Simulation summary

compound	symmetry	system	method	remark	result	measured
NbK3O8	I-42m, no. 121	neutral vacant K site (Va_K) (8-fold site), calculated in a cell of 24 atoms	DFT (PBEsol)	-	net spin moment of the cell 1 μB; largest spin moment on one atom 0.083 μB	-
cadmium chloride (CdCl2)	Pnnm, no. 58	(001) facet, 5.8-Å-thick slab	DFT (LDA)	-	computed smallest direct gap 2.403 eV	bulk CdCl2 (R-3m): band gap = 6.4 eV (single crystal, near-normal-incidence reflectance)
PtHfS2Se2	Pm, no. 6	substitutional Br impurity at the Se site (Br_Se) (next to 2 Hf and 1 Pt), 1 of 8 replaced	HSE03	doubtful	net spin moment of the cell 0.000 μB; largest spin moment on one atom 0.000 μB	-
marshite (copper(I) iodide)	-	(110) facet, 10.6-Å-thick slab	DFT (PBE)	doubtful: it includes the strain energy of another functional's geometry	surface energy 0.12 J/m²	-
PdPt3Si4	Pmc2_1, no. 26	-	MACE-MPA-0 (machine-learned potential)	-	elastic Debye temperature 329.3 K	-
ordered Ge0.75Si0.25O2	C2, no. 5	neutral vacant Ge site (Va_Ge) (site 2 of 2), 24-atom simulation cell, with respect to the elemental phases	PBE+D3	doubtful: it includes the strain energy of another functional's geometry	formation energy 10.98 eV	-
Ni2CoSi6	Immm, no. 71	(100) facet, 3.8-Å-thick slab	DFT (PBEsol)	doubtful	density of states within about 0.2 eV of the Fermi level 0.290 states/eV per atom	-
Ga2In5AlN6As2	Imm2, no. 44	-	PET-OMat-S (machine-learned potential)	-	volume 17.0 Å³ per atom	-
TiSeTe	-	sheet	DFT (r2SCAN)	doubtful	electron affinity 5.15 eV	-
GaGdMg	P-62m, no. 189	substitutional Si impurity at the Ga site (Si_Ga) (next to 6 Gd and 3 Mg), dopant: Si, 11.1%	DFT (PBEsol)	-	net spin moment of the cell 63.75 μB; largest spin moment on one atom 6.987 μB	-
Nb3Te4	P6_3/m, no. 176	(0001) facet, 7.3-Å-thick slab	DFT (PBE)	-	surface energy 0.78 J/m²	-
ordered Ge0.5Si2.5N4	R-3m, no. 166	neutral vacant Si site (Va_Si) (4-fold site), 28-atom simulation cell, with respect to the elemental phases	DFT (r2SCAN)	doubtful: it includes the strain energy of another functional's geometry	formation energy 10.49 eV	-